Computed values

crystal	space group	method	remark	bulk modulus B [GPa]	experimental value
CdLaHg4	P4/mmm, No. 123	PET-OMAD-S (machine-learned potential)	-	51	-
AlGaNiAg	P4mm, No. 99	HSE06	-	114	-
In3Pd3Pt3Sc2Zr	Imm2, No. 44	MACE-MPA-0 (machine-learned potential)	-	122	-
Al2ZnCu5	Cmmm, No. 65	SevenNet-l3i5 (machine-learned potential)	doubtful: it relaxed to a cell whose proportions differ from the given one's by over 8%	125	-
KLi6PO6	R-3m	PET-OMAD-S (machine-learned potential)	-	102	-
SnGe5N8	F-43m, No. 216	PET-MAD-S 1.6 (machine-learned potential)	-	222	-
rock-salt MgSe	Fm-3m	PBEsol	-	65	bulk modulus = 62.8 GPa (powder, energy-dispersive X-ray diffraction under pressure)
RhTa2Zr2	I4/mmm, No. 139	PBEsol	-	167	-
Cu2Y2Te	P-6m2, No. 187	PET-OMat-S (machine-learned potential)	-	69	-
HfRuIrSi2	I-4m2	PBEsol	-	221	-
Ca2Al2S5	Ima2	PBEsol	-	66	-
CdYCsCl6	P312, No. 149	PBE0-1/3	-	14	-